DFT (r2SCAN) gives LaThPS$_3$ (P2$_1$/m) a density of 6.11 g/cm³, an energy above competing phases of 53 meV/atom and a cohesive energy of 5.74 eV/atom.
DFT (r2SCAN) predicts that LiCo$_2$Se$_2$ (Cmcm) has a density of 5.24 g/cm³, a cohesive energy of 3.53 eV/atom and a states at Fermi level of 0.521 per eV per atom.
DFT (PBE) predicts that epsilon-Au$_3$In (nonmagnetic calculation) has a bulk modulus of 111 GPa.
DFT (r2SCAN) predicts that Ni$_6$Be$_3$Si (P4/mmm) has an energy of formation of -0.44 eV/atom.
r²SCAN+D4 predicts that YCuS$_2$ (Pnma) has a calculated band gap of 1.89 eV.
r²SCAN+U+rVV10 gives V$_2$F$_7$ (Pna2$_1$) a calculated least direct gap of 1.43 eV.
r²SCAN+U+rVV10 gives FeCl$_2$·2H$_2$O (Immm) a largest atomic moment of 3.40 μB, a magnetisation of 0.00 T and a lead of parallel spins over the best other order of -38 meV per magnetic atom. In the lab, FeH4(ClO)2 (C2/m) shows a saturation moment per atom of 0.4722 μB (in a saturating field, 4 K, static-field magnetization).
r²SCAN+rVV10 predicts that Co$_2$O(PO$_4$) (C2/c) has a largest atomic moment of 2.74 μB, a magnetisation of 0.00 T and a lead of parallel spins over the best other order of -139.4 meV per magnetic atom.
DFT (r2SCAN) gives K$_3$CuO$_2$I (P2$_1$/m) a volume of 29.5 Å³/atom.
DFT (r2SCAN) gives HfCo$_3$B (Pm$\bar{3}$m) (nonmagnetic calculation) a bulk modulus of 237 GPa.
DFT (r2SCAN) predicts that MgZr$_5$ (R$\bar{3}$m) has a calculated band gap of 0.00 eV.
DFT (r2SCAN) predicts that Mg2TiO4 (I4/mmm) has an energy of formation of -3.08 eV/atom. Experiment gives Mg2TiO4 (Fd-3m) a formation enthalpy of -2164 kJ/mol, or -3.2041 eV/atom (298 K).
DFT (r2SCAN) predicts that defect chalcopyrite cadmium aluminum selenide has a density of 4.39 g/cm³, an energy above competing phases of -24 meV/atom and a cohesive energy of 3.60 eV/atom. Experimentally, it has a density of 4.54 g/cm³ (defect chalcopyrite).
r²SCAN+rVV10 predicts that Ti$_6$Nb$_2$Se (P$\bar{6}$2m) has an energy of formation of -0.17 eV/atom.
DFT (r2SCAN) predicts that 1:2 ordered perovskite barium magnesium tantalate (nonmagnetic calculation) has a density of 7.61 g/cm³ and a cohesive energy of 6.60 eV/atom. In the lab, Ba3MgTa2O9 (hexagonal perovskite, P-3m1) shows a density of 7.637 g/cm³ (ceramic, X-ray density).
DFT (r2SCAN) gives CaGd$_2$H$_6$ (I4/mmm) an energy of formation of -0.70 eV/atom.
PBE force theorem gives MnAg$_4$ (P$\bar{3}$m1) (transition: Néel) a Curie-Weiss temperature by the force theorem of -72 K.
r²SCAN+D4 gives AgHgAlI$_6$ (Fdd2) a volume of 40.4 Å³/atom.
r²SCAN+rVV10 predicts that NaTiBr$_4$ (P2$_1$/c) (remark: the magnetic order is undecided) has a largest atomic moment of 0.86 μB, a magnetisation of 0.07 T and a lead of parallel spins over the best other order of 0.0 meV per magnetic atom.
r²SCAN+U gives Li$_4$AlSbO$_6$ (C2) a volume of 8.9 Å³/atom.
DFT (r2SCAN) gives silver tungsten sulfide (Ag$_2$WS$_4$) (I$\bar{4}$2m) a net moment of 0.00 μB/atom.
DFT (r2SCAN) gives Ba$_2$CaAl$_3$Si$_3$ (P$\bar{3}$1m) an energy of formation of -0.44 eV/atom.
DFT (r2SCAN) predicts that CsMnVF$_6$ (Imma) has a largest atomic moment of 4.16 μB, a magnetisation of 0.00 T and a lead of parallel spins over the best other order of -7 meV per magnetic atom.
DFT (r2SCAN) predicts that LaPtBe (P6$_3$/mmc) has a density of 9.26 g/cm³, a cohesive energy of 5.28 eV/atom and a states at Fermi level of 0.60 per eV per atom.
DFT (PBE) predicts that LiMnPdGe (F-43m) has a volume of 14.3 Å³/atom.
DFT (r2SCAN) gives (C$_4$H$_8$O$_2$)(Cl$_2$) (C2/m) an energy of formation of -0.31 eV/atom.
r²SCAN+rVV10 predicts that Tl$_2$Cd$_3$PoTe$_3$ (P$\bar{3}$m1) has a net moment of 0.00 μB/atom.
DFT (r2SCAN) predicts that RbCaO3(O2)2 (Pm) (remark: the magnetic order is undecided) has a net moment of 0.11 μB/atom.
LAK gives MgBe$_2$P$_2$ (P$\bar{3}$m1) a density of 2.43 g/cm³.
DFT (r2SCAN) predicts that Th$_3$Mn$_2$Co$_3$Al (Amm2) has a net moment of 0.96 μB/atom.
r²SCAN+rVV10 predicts that NiBO3 (C2/c) (remark: the magnetic order is undecided) has a net moment of 0.20 μB/atom.
DFT (r2SCAN) gives SbB2O4F (P31) an electronic permittivity by r2SCAN of 3.48.